## BC8 Si
r²SCAN results
remark: without LO-TO splitting
highest phonon wavenumber at q = 0 (without LO–TO splitting): 462 cm-1
measured: Si (Fd-3m): highest zone-centre phonon = 520 cm⁻¹ (Raman scattering)

## B3 AlSb, under biaxial strain of -1.2% in the (001) plane
r²SCAN results
remark: without LO-TO splitting
highest phonon wavenumber at q = 0 (without LO–TO splitting): 322 cm-1
measured: unstrained AlSb (F-43m): highest zone-centre phonon = 319 cm⁻¹ (infrared reststrahlen reflectivity)

## tetragonal Mg1 O2 Pb1 (P4/nmm)
GGA-PBE results
remark: without LO-TO splitting
highest phonon wavenumber at q = 0 (without LO–TO splitting): 526 cm-1

## monoclinic Au4 Br3 N3 (C2)
PET-MAD-S 1.6 (machine-learned potential) results
remark: without LO-TO splitting
highest phonon wavenumber at q = 0 (without LO–TO splitting): 576 cm-1

## cubic Na1 Zn2 (Fd-3m), at a pressure of 2.5 GPa
GGA-PBEsol results
remark: without LO-TO splitting
highest phonon wavenumber at q = 0 (without LO–TO splitting): 221 cm-1

## rhombohedral Al1 Cu1 S1 Se1 (R3m)
GGA-PBE results
remark: without LO-TO splitting
highest phonon wavenumber at q = 0 (without LO–TO splitting): 504 cm-1

## vacancy-ordered double perovskite Cs2TeCl6 (Fm-3m)
r²SCAN results
remark: without LO-TO splitting
highest phonon wavenumber at q = 0 (without LO–TO splitting): 280 cm-1
measured: highest zone-centre phonon = 289 cm⁻¹ (single crystal, Raman)

## tetragonal In1 Se1 (I4/mcm), with the lattice vectors of InTe
LDA results
remark: without LO-TO splitting
highest phonon wavenumber at q = 0 (without LO–TO splitting): 216 cm-1
measured: unstrained In1 Se1 (gamma (layered), R3m): highest zone-centre phonon = 227 cm⁻¹ (Raman)

## Mn3Co3Ga2N2 (Pmmm)
PET-OMat-S (machine-learned potential) results
remark: without LO-TO splitting
highest phonon wavenumber at q = 0 (without LO–TO splitting): 688 cm-1

## HfSn3O8 (C2/m)
SevenNet-l3i5 (machine-learned potential) results
remark: without LO-TO splitting
highest phonon wavenumber at q = 0 (without LO–TO splitting): 735 cm-1

## IrTi (Pm-3m)
GGA-PBE results
remark: without LO-TO splitting
highest phonon wavenumber at q = 0 (without LO–TO splitting): 178 cm-1

## rhombohedral Al4 As4 Ga1 P1 (R3m), +2% biaxial (0001) strain at constant perpendicular cell length
r²SCAN results
remark: without LO-TO splitting
highest phonon wavenumber at q = 0 (without LO–TO splitting): 428 cm-1